Calculated properties

| Compound | Space group | Functional | Shear elastic modulus [GPa] | Modulus of elasticity in tension [GPa] | experiment |
|---|---|---|---|---|---|
| sodium trihydrogen selenite | No. 14 | r2SCAN+rVV10 | 15 | 38 | - |
| C4NZr8 | No. 166 | r2SCAN | 99 | 248 | - |
| K3Cu3P2 | R-3m | r2SCAN+rVV10 | 15 | 39 | - |
| SrSeO4 | P21/c | r2SCAN+rVV10 | 33 | 84 | - |
| potassium trisulfide | No. 36 | r2SCAN | 11 | 27 | - |
| Ho2MgFe3 | R-3m | r2SCAN | 36 | 92 | - |
| Ca3IrSi3 | No. 63 | r2SCAN | 50 | 125 | - |
| SrCu3O4 | Pm-3n | r2SCAN+U | 79 | 202 | - |
| HfBi4 | P4/mcc | r2SCAN+rVV10 | 16 | 41 | - |
| ditantalum boride | No. 140 | r2SCAN | 194 | 466 | - |
| GaSn3Sr4 | No. 25 | r2SCAN | 25 | 62 | - |
| triiron silicide | No. 225 | r2SCAN | 50 | 137 | shear modulus = 88 GPa (experimental value quoted from Rausch and Kayser), Young's modulus = 200 GPa (polycrystal, 293 K, flexural resonance) |
| KSbZn | No. 194 | r2SCAN | 21 | 50 | - |
| In8Sn | No. 139 | r2SCAN | 6 | 16 | - |
| Al2NbTi3 | No. 164 | r2SCAN | 68 | 175 | - |
| Fe5SiB2 | I4/mcm | r2SCAN | 127 | 316 | - |
| CsCuS3Zr | No. 63 | r2SCAN+rVV10 | 31 | 77 | - |
| Ca3Cu4Si4 | No. 71 | r2SCAN | 54 | 134 | - |
| ThFe2Si2 | I4/mmm | r2SCAN+rVV10 | 93 | 220 | - |
| Li2Er2B2SeO10 | P21/c | r2SCAN | 54 | 136 | - |
| BaGa2O4 | P63 | r2SCAN | 35 | 92 | - |
| CaGe3 | No. 139 | r2SCAN | 35 | 86 | - |
| ErNbO4 | C2/c | r2SCAN | 66 | 175 | - |
| ordered Mg2Ge0.5Si0.5 | No. 166 | r2SCAN+rVV10 | 51 | 118 | - |
| Ca2Ge3O8 | No. 12 | r2SCAN+rVV10 | 64 | 169 | - |
| FSbSrZn | No. 129 | r2SCAN+rVV10 | 20 | 53 | - |
| HfNZr2 | No. 20 | r2SCAN | 73 | 187 | - |
| Y3InO6 | R-3 | r2SCAN | 62 | 163 | - |
| FeLi2O8W2 | No. 2 | r2SCAN+U | 56 | 143 | - |
| Ge4LuZr | No. 38 | r2SCAN | 69 | 167 | - |
| Ni2Si2Zn | No. 164 | r2SCAN | 78 | 202 | - |
| Ge2MoO5 | P21/c | r2SCAN+rVV10 | 12 | 30 | - |